Computed values

half-Heusler CuMgSb by LDA -> formation enthalpy -0.3 eV per atom
CdK2RbCsAs2 (R3m) by MACE-MPA-0 (machine-learned potential) -> formation enthalpy -0.4 eV per atom
boron nitride (BN) (Fmm2) by DD-RSH-CAM -> calculated E_g (direct) 7.283 eV [measured: BN (hexagonal (layered), P63/mmc): smallest direct gap = 6.42 eV (film, 300 K, photocurrent excitation spectroscopy)]
NiMnCo2B2 (Fmm2), +2.25% shear strain between [001] and [100] by r²SCAN -> density of electronic states g(E) within roughly 0.2 eV on either side of the Fermi level 0.294 states/eV per atom, spin polarization around the Fermi energy -26.42 %, maximum local spin moment 3.176 μB, E(ε) − E(0) 1.954 meV per atom, shear stress σ_s 3.083 GPa
TiAgNa2F7 (Cm) by PBEsol -> formation enthalpy -2.7 eV per atom
BiAg2NaBr4Cl2 (P1) by TM -> electron band mass 0.94 m0
GaTa2C MAX phase, -1.2% uniaxial strain along [1-100] by OFR2 -> density of electronic states g(E) within roughly 0.2 eV on either side of the Fermi level 0.374 states/eV per atom
CuLa2Si (Pmm2) by HSE06 -> calculated band-gap energy 0.0 eV
CsRbSnBrCl3I2 (C2) by PBEsol (remark: doubtful) -> mean electronic dielectric constant ε_∞ 3.682, polarization-averaged long-wavelength refractive index 1.919
ZnSrSO5 (C2/c) by EV93 -> orientationally averaged effective hole mass (harmonic average) 2.139 m0
BeLiP (P4/nmm) by PBEsol+D3(BJ) -> orientationally averaged effective hole mass (harmonic average) 0.345 m0
TiHfN2O (I4mm), -1.6% biaxial strain in the (110) plane by r²SCAN -> atomic volume 15 A^3/atom
Mg2GeZn2O5 (R3m) by LDA -> calculated band-gap energy 0.6 eV
Au2ThCs2Se4 (C2/m) by r2SCAN+SOC (remark: doubtful: it includes the strain energy of another functional's geometry) -> formation enthalpy -1.2 eV per atom
CuLaC2 (Amm2) by PET-OMat-S (machine-learned potential) -> atomic volume 14 A^3/atom
SrAg4Sb2 (R-3m), on the lattice of Ag4SrAs2 by r2SCAN+SOC -> density of electronic states g(E) within roughly 0.2 eV on either side of the Fermi level 0.153 states/eV per atom